Computed values

Ca₄InSi₃ (Pmm2) by r²SCAN => avg. Im ε_inter for λ from 800 to 2500 nm 8.3
Cs₂RbYF₆ (P1̄) by r²SCAN => volume per atom 22.2 Å³ per atom; vs experimental value: Cs2RbYF6 (Fm-3m): volume = 22.29 Å³/atom (diffraction)
AgFeO2 (C2/c) by r2SCAN+U => elastic constant C46 -10.4 GPa
CrPaTaO₆ (C2/c) by r2SCAN+U => magnetic moment per atom 0.44 Bohr magnetons per atom
C₁₃H₁₁BrO₂ (P2₁) by r2SCAN + SOC => r2SCAN-calculated gap including spin-orbit effects 2.15 eV
La₃O₂N (Fddd) by r²SCAN => unscreened free-electron (Drude) plasma energy 5.26 eV, smallest principal value of unscreened ħω_p 5.17 eV, energy of the lowest plasmon mode 2.43 eV, photon-energy span of the clear window above the plasmon 0.49 eV, negative of the ratio of the real to the imaginary part of the permittivity at 633 nm 4.0, solar absorptance of an opaque sample 30 %
MgIn₂ (Cmcm) by r²SCAN => imaginary dielectric function ε_2 (interband only) at 3 eV 3.6, imaginary dielectric function ε_2 (interband only) at 5 eV 0.86
C₈H₈N₆O₁₂ (P1̄) by r2SCAN+rVV10 => C–H nearest-neighbor distance 1.09 Å, C–O nearest-neighbor distance 1.20 Å, O–N nearest-neighbor distance 1.20 Å, C–N nearest-neighbor distance 1.27 Å, nearest-neighbour spacing d(N–N) 1.38 Å, nearest-neighbour spacing d(C–C) 1.48 Å